Formula; Space group; Case; expt.; Method; Result
Cu; Fm-3m; at 5 GPa; "Cu (fc cubic, Fm-3m) at ambient pressure: density 8.96 g/cm³ (293 K); Cu (fcc, Fm-3m) at ambient pressure: a = 3.61 Å (298 K)"; PBEsol; "cell length a 3.533 Å; density 9.572 g/cm³; mean nearest-neighbour distance 2.498 Å; shortest Cu nearest-neighbour distance 2.498 Å; distance from Cu to its farthest first-shell neighbor 2.498 Å; volumetric change -2.767 %"
TaTiCN; No. 160; under 2 GPa pressure; -; LDA; "cell length a 3.043 Å; unit-cell parameter c 14.95 Å; density 10.59 g/cm³; mean nearest-neighbour distance 2.133 Å; shortest C nearest-neighbour distance 2.104 Å; distance from C to its farthest first-shell neighbor 2.157 Å"
Zr₂SrBaO₆; No. 123; (001) biaxial strain, ε = -1%; -; PBEsol; "cell length a 4.120 Å; unit-cell parameter c 8.363 Å; density 5.888 g/cm³; mean nearest-neighbour distance 2.235 Å; shortest Sr nearest-neighbour distance 2.894 Å; distance from Sr to its farthest first-shell neighbor 2.913 Å"
AgBS₂; No. 122; -; -; PBE; "cell length a 5.489 Å; unit-cell parameter c 8.693 Å; density 4.635 g/cm³; mean nearest-neighbour distance 2.109 Å"
HfGeSi₂O₈; No. 47; uniaxial [100] strain of +1.2%; -; PBE; "cell length a 2.915 Å; unit cell dimension b 6.357 Å; unit-cell parameter c 6.351 Å; density 6.142 g/cm³; mean nearest-neighbour distance 1.865 Å; shortest Ge nearest-neighbour distance 1.823 Å"
Nb₂Ta₃Hf₂C₇; No. 107; (001) biaxial strain, ε = -1%; -; PBEsol; "cell length a 3.141 Å; unit-cell parameter c 31.51 Å; density 12.50 g/cm³; mean nearest-neighbour distance 2.212 Å; shortest Hf nearest-neighbour distance 2.221 Å; distance from Hf to its farthest first-shell neighbor 2.299 Å"
WTaSSe₃; No. 156; (0001) biaxial strain, ε = +1.5%; -; PBE+D3(BJ); "cell length a 3.366 Å; unit-cell parameter c 12.48 Å; density 8.594 g/cm³; mean nearest-neighbour distance 2.533 Å; shortest W nearest-neighbour distance 2.446 Å; distance from W to its farthest first-shell neighbor 2.561 Å"
Ga₂Bi₂V₂O₉; No. 55; -; -; PBE+U; "cell length a 8.199 Å; unit cell dimension b 8.520 Å; unit-cell parameter c 6.057 Å"
GeSiP2; Cm; -; -; PBEsol; "cell length a 6.515 Å; unit cell dimension b 3.453 Å; unit-cell parameter c 6.535 Å; density 4.079 g/cm³; mean nearest-neighbour distance 2.345 Å; lattice angle β of the conventional cell 115.7 °"
Mn2PtPd; Pmmm; +2.4% uniaxial strain along [100]; -; PBEsol; "cell length a 2.822 Å; unit cell dimension b 3.600 Å; unit-cell parameter c 5.541 Å; density 12.14 g/cm³; mean nearest-neighbour distance 2.672 Å; shortest Pt nearest-neighbour distance 2.669 Å"
FeVMnO₄; No. 15; -; -; PBE+U; "cell length a 8.353 Å; unit cell dimension b 8.410 Å; unit-cell parameter c 6.184 Å; lattice angle β of the conventional cell 132.3 °"
Mo₂Si₅C₇; No. 160; -; -; PBEsol; "cell length a 3.092 Å; unit-cell parameter c 55.65 Å; density 4.504 g/cm³; mean nearest-neighbour distance 1.909 Å; shortest Si nearest-neighbour distance 1.886 Å; distance from Si to its farthest first-shell neighbor 1.913 Å"
Zn₃S₂Se; No. 21; uniaxial [010] strain of -1.2%; -; PBE; "cell length a 3.847 Å; unit cell dimension b 6.681 Å; unit-cell parameter c 8.899 Å; density 4.926 g/cm³; mean nearest-neighbour distance 2.416 Å; shortest S nearest-neighbour distance 2.401 Å"
Ta₂CS; No. 38; -; -; PBEsol; "cell length a 6.128 Å; unit cell dimension b 9.443 Å; unit-cell parameter c 5.893 Å; density 11.86 g/cm³; mean nearest-neighbour distance 2.176 Å; shortest C nearest-neighbour distance 2.018 Å"
Co₂Rh; No. 164; (0001) biaxial strain, ε = +1%; -; PBEsol; "cell length a 2.595 Å; unit-cell parameter c 12.14 Å; density 10.36 g/cm³; mean nearest-neighbour distance 2.463 Å; shortest Co nearest-neighbour distance 2.417 Å; distance from Co to its farthest first-shell neighbor 2.595 Å"
Ca2Cd2AlAs; P-6; -0.5% biaxial strain in the (0001) plane; -; PBEsol; "cell length a 7.399 Å; unit-cell parameter c 8.715 Å; density 4.907 g/cm³; mean nearest-neighbour distance 2.867 Å; shortest Al nearest-neighbour distance 2.721 Å; distance from Al to its farthest first-shell neighbor 3.136 Å"
GeSi₅N₈; No. 6; (100) biaxial strain, ε = -3.6%; -; PBEsol; "cell length a 7.768 Å; unit cell dimension b 2.833 Å; unit-cell parameter c 7.424 Å; density 3.750 g/cm³; mean nearest-neighbour distance 1.716 Å; shortest Ge nearest-neighbour distance 1.766 Å"
Si₂SbAsTe₅; No. 156; P3m1 ordering, 20% unlike pairs; -; rev-vdW-DF2; "cell length a 4.148 Å; unit-cell parameter c 16.75 Å; density 5.924 g/cm³; mean nearest-neighbour distance 2.909 Å"
delta3-MoN; -; (0001) biaxial strain, ε = +2%; "unstrained MoN (P63mc): a = 5.737, c = 5.619 Å (diffraction); unstrained MoN (hexagonal): density 9.18 g/cm³ (theoretical (full) density)"; PBE; "cell length a 5.858 Å; unit-cell parameter c 5.590 Å; density 8.791 g/cm³; mean nearest-neighbour distance 2.154 Å; shortest Mo nearest-neighbour distance 2.142 Å; distance from Mo to its farthest first-shell neighbor 2.240 Å"
AsSbSTe2; R3m; at 3 GPa; -; PBE+D3(BJ); "cell length a 3.960 Å; unit-cell parameter c 27.57 Å; density 6.439 g/cm³; mean nearest-neighbour distance 2.795 Å; shortest Sb nearest-neighbour distance 2.808 Å; distance from Sb to its farthest first-shell neighbor 2.932 Å"
orthorhombic In₂Ba₂O₅; -; uniaxial [100] strain of -2.25%; In2Ba2O5 (Ima2): a = 16.754, b = 6.105, c = 5.973 Å (diffraction, on the paper's own axes); PBEsol; "cell length a 16.24 Å; unit cell dimension b 6.202 Å; unit-cell parameter c 6.001 Å; density 6.423 g/cm³; mean nearest-neighbour distance 2.209 Å; shortest O nearest-neighbour distance 2.030 Å"
Sb2Se; P4/nmm; -; -; PBE+D3(BJ); "cell length a 3.588 Å; unit-cell parameter c 11.83 Å; density 7.030 g/cm³; mean nearest-neighbour distance 2.933 Å"
Sr2AlTaO6; P4/mmm; -; -; PBEsol; "cell length a 3.921 Å; unit-cell parameter c 7.792 Å; density 6.641 g/cm³; mean nearest-neighbour distance 2.078 Å"
Sn₂AuPd; No. 164; -; -; PBE; "cell length a 4.239 Å; unit-cell parameter c 5.678 Å; density 10.16 g/cm³; mean nearest-neighbour distance 2.799 Å; shortest Pd nearest-neighbour distance 2.786 Å; distance from Pd to its farthest first-shell neighbor 2.839 Å"